First-principles data

Al2SrO4 (C2) was studied in HSE06, where its calculated energy band gap equals 5.90 eV. In experiments on Al2SrO4 (P21), the band gap is 6.5 eV.
Within r2SCAN, GaTa5B2 (I4/mcm) is found to have a bulk modulus B of 236 GPa.
Nb5TaC6 (C2/m) was studied in the RPA on formation and cohesion (on r2SCAN's orbitals), where its RPA atomization energy per atom equals 7.81 eV atom⁻¹ and its ACFDT-RPA formation energy equals -0.68 eV atom⁻¹.
Bi2CoFeO6 (R3) was studied in HSE06, where its calculated energy band gap equals 2.98 eV.